First-principles data

Compound; Space group; System; Method; Remark; Result; measured
matlockite-type bismuth oxyiodide; -; -; PBE+D3(BJ); without LO-TO splitting; highest phonon wavenumber at q = 0 (without LO–TO splitting) 428 cm⁻¹; -
WVS2Se2; P3m1; +2% biaxial strain in the (0001) plane, other dimensions held; PBE+rVV10L; -; magnetic moment 0.14 Bohr magnetons per atom; -
BiTaTe4; P-6m2, no. 187; -; PBE; -; N(E) within ~0.2 eV of EF 0.856 states/eV per atom; -
PtFe; P-6m2; -; PBEsol; -; magnetic moment 1.56 Bohr magnetons per atom; PtFe (P4/mmm): saturation moment per atom 1.7 μB (magnetization)
CaMgOS; Cm, no. 8; -; BLYP; doubtful: the cells may differ in a second way, such as a distortion that only some of them made, so their differences needn't come from the stated change; volume 20.0 Å^3/atom; -
SiSn; Amm2, no. 38; -; PBEsol; -; calculated electronic band gap 0.00 eV; -
Ge4SiC3; P3m1, no. 156; -; r2SCAN; doubtful: it includes the strain energy of another functional's geometry; ΔEf 1.13 eV atom⁻¹; -
alpha-rhombohedral boron; -; +1.5% [1-100] uniaxial strain; PBEsol; without LO-TO splitting; highest phonon wavenumber at q = 0 (without LO–TO splitting) 1178 cm⁻¹; -
Cd3Zn3Ga2; Amm2; -; PBE; doubtful; N(E) within ~0.2 eV of EF 0.280 states/eV per atom; -
NiFePBr; -; atomically thin sheet, in-plane uniaxial ε = -1.6%, ⊥ shortest lattice translation; PBEsol; doubtful; electron work function 4.79 eV; -
CuPbO2; P4mm, no. 99; -; vdW-DF-cx; doubtful: it relaxed to a cell whose proportions differ from the given one's by over 8%; lowest Γ-point phonon frequency excluding acoustic modes (imaginary reported as negative) 51.80 cm⁻¹; -
AlPb2NbO6; Pmm2, no. 25; at the lattice parameters of ScPb2NbO6; PBE; -; hole conductivity effective mass (directional harmonic mean) 0.757 m_e; -
Ca4HfO6; R-3c, no. 167; -; PBE; -; hole conductivity effective mass (directional harmonic mean) 1.832 m_e; -
In2Al3NAs4; R3m; -; r²SCAN+rVV10; -; volume 22.1 Å^3/atom; -
In3GaSe3S; P3m1, no. 156; under biaxial strain of -2.4% in the (0001) plane; HSE06; -; calculated direct band gap 1.722 eV; -
MnP-type nickel monosilicide; -; -0.5% [010] uniaxial strain; PBEsol; -; volume 11.8 Å^3/atom; unstrained NiSi (Pnma): volume 12.09 Å³/atom (diffraction)
Ba2HfSnSe6; P4/mmm, no. 123; under an applied pressure of 2.5 GPa; PBE; -; volume 29.2 Å^3/atom; -
A15 Nb3Au; -; at the lattice parameters of Nb3Rh; TPSS; -; calculated electronic band gap 0.00 eV; unstrained Nb3Au (Pm-3n): band gap 0 eV (a metal, no gap)
scheelite-type sodium perrhenate; -; under biaxial strain of +3.6% in the (001) plane; WC; -; average electron effective mass 3.76 m_e; -
KLaHf2O6; Amm2; -; PBE; -; hole conductivity effective mass (directional harmonic mean) 1.394 m_e; -
zinc blende gallium arsenide; F-43m, no. 216; +3% biaxial (001) strain at constant perpendicular cell length; PBEsol; -; lowest Γ-point phonon frequency excluding acoustic modes (imaginary reported as negative) 242.5 cm⁻¹; -
Li7Au2N3; R-3m, no. 166; -; PBE; -; "C33 269.4 GPa; C44 23.25 GPa"; -
InGaPAs; P3m1, no. 156; under biaxial strain of +2.4% in the (0001) plane; GFN1-xTB (tight binding); without LO-TO splitting; highest phonon wavenumber at q = 0 (without LO–TO splitting) 314 cm⁻¹; -
Ga2PAs; F-43m, no. 216; -; MACE-MPA-0 (machine-learned potential); -; volume 22.2 Å^3/atom; -
diopside (calcium magnesium metasilicate); C2/c, no. 15; under biaxial strain of -1% in the (001) plane; r2SCAN; -; "a-axis lattice constant 9.653 Å; b lattice parameter 8.821 Å; c-axis lattice parameter 5.269 Å; mass density 3.326 g/cm³; average distance from each atom to its closest neighbor 1.726 Å; d_min(O–first shell) 1.588 Å"; "CaMgSi2O6 (C2/c): a = 9.747, b = 8.932, c = 5.249 Å (powder XRD, on the paper's own axes); unstrained CaMgSi2O6 (diopside, C2/c): density 3.3 g/cm³ (specific gravity)"
MgCdSn2O6; R3, no. 146; under biaxial strain of +2% in the (0001) plane; MACE-MPA-0 (machine-learned potential); -; "strain energy per atom 9.459 meV/atom; average of the two in-plane principal stresses (tension taken as positive) 6.008 GPa"; -
InBP2; P-4m2; -; PBE; -; ΔEf 0.06 eV atom⁻¹; -
Ag; Fm-3m; -1% uniaxial strain along [001]; PET-OMat-S (machine-learned potential); -; "strain energy per atom 0.146 meV/atom; axial stress under uniaxial loading (tensile positive) -0.257 GPa"; -
Sn2Pt2S7Se; Cm; -1% uniaxial strain along [010]; PET-OMAD-S (machine-learned potential); -; "strain energy per atom 0.477 meV/atom; axial stress under uniaxial loading (tensile positive) -0.664 GPa"; -
ZrSSe; P-3m1, no. 164; -; LDA; -; volume 22.1 Å^3/atom; -
zirconium nitride; P63/mmc, no. 194; -; WC; doubtful; ⟨vF⟩ 5.847 10⁵ m/s; -
Pd2Te2SeS; P3m1; P3m1 order with 25% unlike pairs; PBE+D3(BJ); -; volume 20.6 Å^3/atom; -